Simulation summary

RbSnBr3 (space group Pnma), start: r²SCAN by GW (G0W0 from r2SCAN) -> computed bandgap energy 2.52 eV
β-TeO2 (space group Pbca) by hybrid DFT (HSE06) -> computed bandgap energy 3.33 eV; vs experimental value: optical gap = 3.7 eV (optical absorption)
monoclinic cobalt monogermanide (space group #12) by hybrid DFT (HSE06) -> computed bandgap energy 0.00 eV; vs experimental value: CoGe (P213): band gap = 0 eV (metallic, no gap)
double perovskite strontium aluminum tantalate (space group #225) by DFT (PBEsol) -> computed bandgap energy 3.65 eV
MgZn2Be3Te6 (space group I-42d) by hybrid DFT (HSE06) -> computed bandgap energy 2.85 eV
monoclinic Al$_{32}$AsP$_{31}$ (space group #6) by hybrid DFT (HSE06) -> computed bandgap energy 1.89 eV
triclinic Ta$_3$Zn$_4$Sr$_8$SbO$_{20}$F$_4$ (space group #1) by r2SCAN+rVV10 -> computed bandgap energy 3.74 eV
Bi12MoSb11Te35S (space group P1) by hybrid DFT (HSE06) -> computed bandgap energy 0.63 eV
monoclinic CuPrS₂ (space group P2₁/c) by hybrid DFT (HSE06) (remark: 4f levels left out) -> computed bandgap energy 2.05 eV
monoclinic Ta$_2$Sr$_2$Rb$_3$Cs$_2$O$_8$F$_3$ (space group #5) by DD-RSH-CAM with spin-orbit coupling -> computed bandgap energy 7.76 eV
monoclinic Bi$_3$Sr$_8$SbTe$_2$ (space group #5) by r2SCAN+rVV10 -> computed bandgap energy 1.60 eV
triclinic bismuth orthotantalate (BiTaO$_4$) (space group #2) by hybrid DFT (HSE06) -> computed bandgap energy 4.12 eV; vs experimental value: band gap = 3.06 eV (powder, UV-vis diffuse reflectance)
monoclinic NaGdAg$_3$Ir$_3$S$_8$O$_{32}$ (space group #5) by hybrid DFT (HSE06) -> computed bandgap energy 3.38 eV
RbNbO3 (space group P4mm) by HSEsol -> computed bandgap energy 3.10 eV
triclinic KMg$_6$AlGe$_3$O$_{14}$HF (space group #2) by DFT (r2SCAN) -> computed bandgap energy 3.99 eV
monoclinic copper germanium telluride (Cu$_2$GeTe$_3$) (space group #9) by hybrid DFT (HSE06) -> computed bandgap energy 0.19 eV
triclinic Sn$_8$Zn$_7$Cu$_{15}$PbLiS$_{32}$ (space group #1) by r2SCANh -> computed bandgap energy 1.17 eV
SrCaSe2 (space group R-3m) by hybrid DFT (HSE06) -> computed bandgap energy 2.99 eV
CuNbO4 (space group P2/c) by hybrid DFT (HSE06) -> computed bandgap energy 1.50 eV
CuReO4 (space group P3121) by hybrid DFT (HSE06) -> computed bandgap energy 2.66 eV
tetragonal PtSr$_2$O$_4$ (space group #142) by DFT (r2SCAN) -> computed bandgap energy 0.92 eV
pyrite-type tin(IV) oxide (space group #205) by DD-RSH-CAM with spin-orbit coupling -> computed bandgap energy 3.42 eV; vs experimental value: SnO2 (P42/mnm): band gap = 3.3 eV (powder, diffuse-reflectance absorption edge)
monoclinic Zn$_7$GeS$_{12}$H$_{12}$Cl$_4$ (space group #5) by hybrid DFT (HSE06) -> computed bandgap energy 4.40 eV
Sr3PbSc2As2O12 (space group Pn-3m) by hybrid DFT (HSE06) -> computed bandgap energy 5.16 eV
FeZr3Ru2Te3 (space group Imm2) by hybrid DFT (HSE06) -> computed bandgap energy 1.88 eV
gamma-InSe (space group R3m) by DD-r2SCANH with spin-orbit coupling -> computed bandgap energy 1.43 eV; vs experimental value: band gap = 1.26 eV (γ, single crystal, 300 K, direct)
tetragonal SnSrAs$_2$ (space group #140) by HSE06 with spin-orbit coupling -> computed bandgap energy 0.37 eV
SrGe (space group P212121) by hybrid DFT (HSE06) -> computed bandgap energy 0.63 eV
tetragonal FeZr$_2$H$_5$ (space group #130) by DFT (r2SCAN) -> computed bandgap energy 0.00 eV
tetragonal ZrLuKO$_4$ (space group #113) by hybrid DFT (HSE06) -> computed bandgap energy 5.06 eV
tetragonal zinc orthosilicate (Zn$_2$SiO$_4$) (space group #122) by G0W0 with spin-orbit coupling -> computed bandgap energy 5.72 eV; vs experimental value: Zn2SiO4 (willemite, R-3): band gap = 5.4 eV
orthorhombic GaMg$_2$LiTe$_4$ (space group #31) by r2SCAN+rVV10 -> computed bandgap energy 2.13 eV